First-principles data

We ran r²SCAN on Ba2AgSbO6 [I4/m] and found that its V/N is 14.6 Å³/atom.
When trigonal In₂PBi [P3m1] is calculated with r²SCAN, the V/N is 31.7 Å³/atom.
We ran HSE06 on KPbF3 [Pmmn] and found that its calculated band gap is 5.33 eV.
We ran PBEsol+DMFT on La2ZrTiGe2 [Immm] and found that its largest paramagnetic-state d-shell local moment at long times is 0.523 μ_B, its maximum equal-time d-shell moment is 1.685 μ_B and its quasiparticle mass enhancement is 1.146.
We ran PBEsol on rhombohedral Y₂N [R-3m] and found that its enthalpy of formation is -1.19 eV atom⁻¹.
We ran PBEsol on CsPbTlCl6 [P312] (remark: doubtful) and found that its harmonic mean of the directional hole effective masses is 8.407 m_0.
When InAl4As2P3 [R3m] is calculated with PBEsol, the lowest Γ-point phonon frequency excluding acoustic modes (imaginary reported as negative) is 46.96 cm-1.
We ran PBEsol on HfNbCr4 [F-43m] (+3% biaxial strain in the (110) plane, other dimensions held) and found that its lowest Γ-point phonon frequency excluding acoustic modes (imaginary reported as negative) is 156.2 cm-1.
When CsRb4AgO2Te [P4/mmm] is calculated with MACE-MPA-0 (machine-learned potential), the incompressibility is 18 GPa.
When LaPdP [P63/mmc] is calculated with PET-OMat-S (machine-learned potential) (remark: without LO-TO splitting), the maximum zone-center phonon frequency (no LO-TO splitting) is 261 cm-1.
We ran r2SCANh on cubic K₂LiGaF₆ [Fm-3m] (same cell size and shape as K₂LiAlF₆) and found that its calculated direct band gap is 8.899 eV.
We ran PET-OMAD-S (machine-learned potential) on VPd2Zn [P4/mmm] and found that its enthalpy of formation is -0.38 eV atom⁻¹.
When cubic Ni₃In [Pm-3m] is calculated with r²SCAN, the unit-cell parameter a is 3.699 Å, the calculated density is 9.546 g/cm^3, the average nearest-neighbor distance ⟨dNN⟩ is 2.615 Å, the shortest In–X distance (X in the first shell) is 2.615 Å and the maximum distance from In to its first-shell neighbors is 2.615 Å. When it is measured, a = 3.75 Å (powder).
When monoclinic AgPbBr₃ [Pm] (+1.2% equibiaxial strain in (001)) is calculated with PBEsol, the calculated band gap is 2.08 eV.
We ran MACE-MPA-0 (machine-learned potential) on orthorhombic La₃YBi₄ [Cmmm] and found that its Hill-averaged shear modulus GH is 29.10 GPa, its isotropic Young's modulus in the Voigt–Reuss–Hill (VRH) scheme is 72.60 GPa, its VRH Poisson's ratio is 0.247, its aggregate compressional wave velocity VP is 3.339 km/s, its polycrystalline transverse sound velocity is 1.935 km/s and its θD from the mean sound velocity is 193.9 K.
When trigonal Ge₃S₄Se₂ [P3m1] is calculated with SOGGA11 (remark: doubtful: it includes the strain energy of another functional's geometry), the enthalpy of formation is -0.08 eV atom⁻¹.